First-principles data

LiLa₂CuO₂S₂ [P4̄m2, no. 115] ((100) biaxial strain, ε∥ = +1.6%, ε⊥ = 0) was studied in HISS, where its calculated band gap equals 3.72 eV.
In the lab, unstrained RuAl (Pm-3m) shows a band gap of 0 eV (metallic, no gap). B2 ruthenium monoaluminide ((110) biaxial strain, ε = -1.5%) was studied in HSE, where its calculated band gap equals 0.00 eV.
Within optB88-vdW, YNiIn₂ [Cmcm, no. 63] is found to have a calculated band gap of 0.00 eV.
Within DD-r²SCANH, K₃Y₂LuTe₆ [C2/m, no. 12] is found to have a calculated band gap of 2.54 eV.